formula & space group & system & experiment & theory & remark & result \\
\hline
NaLiMn2S4 & Pm & - & - & DFT (PBE) & - & average volume per atom 21.8 A^3/atom \\
Ni5EuCa4 & P21/m & - & - & PBE+U & - & a-axis lattice constant 5.593 angstrom; lattice constant b 4.084 angstrom; lattice parameter c 19.60 angstrom; conventional unit cell angle β 95.10 deg \\
WSe3 & P6/mmm & - & - & PET-OMAD-S (machine-learned potential) & - & average volume per atom 31.5 A^3/atom \\
ordered Sn0.5Ge0.125Si0.375 & Pmm2 & -2.4% isotropic strain within the (010) plane & - & PET-OMat-S (machine-learned potential) & - & ΔE vs. the undeformed cell 11.42 meV/atom; mean in-plane stress σ_∥ (positive = tensile) -2.658 GPa \\
KH2PO3S & Cm & +2% isotropic strain within the (100) plane & - & DFT (PBE) & - & ΔE vs. the undeformed cell 1.104 meV/atom; mean in-plane stress σ_∥ (positive = tensile) 0.554 GPa \\
4H-Ge & P63/mmc & +3% biaxial strain in the (10-10) plane & unstrained Ge (diamond, Fd-3m): highest zone-centre phonon = 300.6 cm⁻¹ (Raman) & DFT (PBEsol) & doubtful: the k-mesh, or the interpolation on it, may be too coarse; without LO-TO splitting & maximum zone-center phonon frequency (no LO-TO splitting) 270 cm⁻¹ \\
Zn3Mg2S4Se & R3m & biaxially strained by +4.5% in the (0001) plane, cell otherwise fixed & - & DFT (PBE) & - & harmonic average of the effective mass of holes over crystal directions 0.425 m₀ \\
CuAu-ordered In0.5Ga0.5Sb & - & +2% [110] uniaxial strain & - & DFT (PBEsol) & - & average volume per atom 31.8 A^3/atom \\
Na3Cr3VO8 & C2/m & - & - & r2SCAN meta-GGA & - & net magnetization 0.13 μ_B/atom \\
ordered In0.75Al0.25As & Cm & -0.5% isotropic strain within the (001) plane & - & DFT (PBEsol) & - & a-axis lattice constant 13.93 angstrom; lattice constant b 4.207 angstrom; lattice parameter c 7.341 angstrom; mass density 5.256 g cm⁻³; nearest-neighbor distance averaged over all atoms 2.537 angstrom; minimum first-shell coordination distance d_min of In 2.601 angstrom \\
wurtzite GaN & P63mc & +2.4% uniaxial strain along [1-100] & unstrained GaN (P63mc): volume = 11.52 Å³/atom (diffraction) & GFN1-xTB (tight binding) & - & average volume per atom 13.1 A^3/atom \\
Nb3SrC6 & R3m & - & - & MACE-MPA-0 (machine-learned potential) & - & bulk elastic modulus 158 GPa \\
NbMoS4 & - & sheet & - & DFT-LDA & - & average DOS within approximately ±0.2 eV of the Fermi level 0.482 states/eV per atom \\
Zn2MgO3 & P3m1 & biaxially strained by -4.5% in the (10-10) plane, cell otherwise fixed & - & MACE-MPA-0+D3(BJ) (machine-learned potential) & - & ΔE vs. the undeformed cell 48.52 meV/atom; mean in-plane stress σ_∥ (positive = tensile) -15.51 GPa \\
NiPtGe & I-4m2 & -2.25% isotropic strain within the (001) plane & - & DFT (PBE) & - & average volume per atom 15.3 A^3/atom \\
ordered Sn0.75Si0.25O2 & Cmmm & - & - & DFT (PBEsol) & - & configurational energy (Immm ordering taken as zero) -13.28 meV/atom \\
NiMnF4 & Cmmm & +2% isotropic strain within the (001) plane & - & PBE+U & - & maximum atom-resolved spin moment 4.470 Bohr magnetons \\
Na2Mg3P2S & P4/mmm & -0.8% isotropic strain within the (001) plane & - & DFT (PBEsol) & - & strain perpendicular to the (001) plane 0.320 % \\
Al6GaN7 & R3m & - & - & DFT (PBEsol) & - & harmonic average of the effective mass of holes over crystal directions 0.724 m₀ \\
TiNbRu4Al2 & R-3m & +0.5% biaxial strain in the (0001) plane & - & PET-OMat-S (machine-learned potential) & - & ΔE vs. the undeformed cell 0.792 meV/atom; mean in-plane stress σ_∥ (positive = tensile) 1.753 GPa \\
EuCd2P2 & P-3m1 & at 6 GPa & - & DFT (PBEsol) & doubtful & average DOS within approximately ±0.2 eV of the Fermi level 0.228 states/eV per atom; spin polarization near the Fermi level 92.23 % \\
RuVO4 & Cmmm & biaxially strained by +2% in the (001) plane, cell otherwise fixed & - & CHGNet 0.3.0 (machine-learned potential) & doubtful: it relaxed to a cell whose proportions differ from the given one's by over 8% & ΔE vs. the undeformed cell 8.909 meV/atom; mean in-plane stress σ_∥ (positive = tensile) 6.633 GPa \\
GeSiP2 & Cm & - & - & DFT (PBEsol) & - & average volume per atom 16.6 A^3/atom \\
CoCu5Sn6 & R-3 & - & - & SevenNet-l3i5 (machine-learned potential) & without LO-TO splitting & maximum zone-center phonon frequency (no LO-TO splitting) 218 cm⁻¹ \\